Q: What does r2SCAN+U give for MnO2 (No. 227)?
A: The magnetic moment is 1.00 μB/atom.

In the lab, MgCO3 (R-3c) shows a volume of 9.31 Å³/atom (diffraction).
Task: estimate the r2SCAN+rVV10 result for magnesite (MgCO3) (R-3c).
Answer: volume 9.2 Å³/atom

Task: estimate the DFT-r2SCAN result for Mn3As (No. 223).
Answer: shear modulus 48 GPa and Young's modulus 115 GPa

Task: estimate the DFT-PBEsol result for Li3Sc5W12Si16 (P1).
Answer: shear modulus 106 GPa and Young's modulus 265 GPa

Q: What does DFT-r2SCAN give for Ti5VNi4 (P4/m) (no spin)?
A: The formation energy is -0.30 eV/atom.

Task: estimate the DFT-PBEsol result for FeCoAl4 (No. 123).
Answer: bulk modulus 154 GPa

Q: What does r2SCAN+U give for Fe4F13 (No. 146)?
A: The density is 3.44 g/cm³ and the energy above competing phases is 44 meV/atom.

Task: estimate the DFT-r2SCAN result for Mn4Al9 (No. 194).
Answer: computed band gap 0.00 eV

Q: What does r2SCAN+U+rVV10 give for the (11-21) face of FeMoCl6 (No. 189) (remark: may be polar)?
A: The surface energy is 0.24 J/m2.

Q: What does DFT-r2SCAN give for Zr2TiO6 (No. 15)?
A: The formation energy is -3.58 eV/atom.

In the lab, Al2O3 (C2/m) shows a volume of 9.37 Å³/atom (diffraction).
Task: estimate the DFT-r2SCAN result for theta-Al2O3 (C2/m).
Answer: volume 9.4 Å³/atom

Q: What does r2SCAN+U give for NiMnO2 (No. 51)?
A: The largest atomic moment is 4.17 μB, the magnetisation is 0.00 T and the lead of parallel spins over the best other order is -133.2 meV per magnetic atom.

Experimentally, MnMoO4 (C2/m) has a volume of 14.23 Å³/atom (diffraction).
Q: What does DFT-HSE06 give for MnMoO4 (No. 62)?
A: The volume is 14.6 Å³/atom.

Task: estimate the r2SCAN+rVV10 result for SrMo6Se6 (No. 147).
Answer: density 6.44 g/cm³, energy above competing phases -1 meV/atom and cohesive energy 4.97 eV/atom

Task: estimate the r2SCAN+DMFT at 600 K with a fixed double counting, paramagnetic result for Ti4MnInGa2 (No. 123) (double counting: fixed, bands: r2scan, kelvin: 600).
Answer: paramagnet's gap by DMFT 0.0 eV, mass enhancement by DMFT 1.43, electronic heat capacity coefficient γ by DMFT, per formula unit 37.2 mJ/(mol K²), paramagnet's largest lasting local moment along one axis by DMFT 0.66 μB and largest instantaneous local moment along one axis by DMFT 1.93 μB

Q: What does DFT-HSE06 give for K9SrMo5ReO24 (No. 1)?
A: The magnetic moment is 0.00 μB/atom.

Q: What does r2SCAN+rVV10 give for Ta3Te5 (No. 12)?
A: The formation energy is -0.41 eV/atom.

Task: estimate the DFT-r2SCAN result for Ra2SiO4 (No. 198).
Answer: formation energy -3.06 eV/atom

Task: estimate the DFT-r2SCAN result for AuGaSiF6 (No. 143).
Answer: magnetic moment 0.01 μB/atom

Task: estimate the revTPSS result for Hf2Fe3Co (P63/mmc).
Answer: magnetic moment 0.96 μB/atom

Q: What does r2SCAN+rVV10 give for InSbO3 (No. 14)?
A: The density is 5.94 g/cm³, the energy above competing phases is 136 meV/atom and the cohesive energy is 4.34 eV/atom.

Task: estimate the DFT-r2SCAN result for CsFeMoO5 (Pna21).
Answer: formation energy -2.02 eV/atom

Experimentally, VO (rock-salt, Fm-3m) has a density of 5.758 g/cm³ (287 K).
Q: What does r2SCAN+U give for VO (No. 63)?
A: The density is 5.55 g/cm³ and the energy above competing phases is 19 meV/atom.

Task: estimate the DFT-r2SCAN result for VCrH4 (P4/mmm).
Answer: shear modulus 85 GPa and Young's modulus 205 GPa